DFT results

With r2SCAN, we obtain for the Zr-Ta-Al-Sn compound ZrTa$_{3}$AlSn (Amm2, No. 38) (2:2 superlattice) an average distance d$_{avg}$ from Al to the 10 nearest atoms of 2.756 angstrom.
Calculations on NaLiSc2S4 (P3m1) (1 + 1 superlattice) with AM05 yield an electron band mass of 0.75 m₀.
With HSE06, we obtain for TlRbLi$_{2}$TeSe (Pmm2, No. 25) (3:3 superlattice) a calculated E$_{gap}$ of 1.94 eV.
With vdW-DF-cx, we obtain for the V-Mn-Cr-Al compound V$_{4}$MnCrAl$_{2}$ (Pmmm, No. 47) (2:2 superlattice) a DOS near E$_{F}$ (about ±0.4 eV) of 1.076 states/eV per atom.
When GeS2 (I-42d) is measured, the volume is 22.88 Å³/atom (diffraction). With WC, we obtain for germanium disulphide (I-42d, No. 122) an atomic volume of 23.4 Å3/atom.
With r2SCAN, we obtain for GdZn2SiGe (P4/mmm) (1 + 1 superlattice) a DOS near E$_{F}$ (about ±0.4 eV) of 0.315 states/eV per atom, a spin polarization P close to the Fermi level of -9.12 % and a maximum atom-resolved spin moment of 6.842 μ_B.
Calculations on MgCdZnHgSe4 (Pm) (2 + 2 superlattice) with HSE06 (remark: doubtful) yield a reciprocal of the direction-averaged inverse hole effective mass of 0.336 m₀.
With PBEsol, we obtain for Zr$_{6}$Ga$_{2}$CN (C2/m, No. 12) (1:1 superlattice) an atomic volume of 17.0 Å3/atom.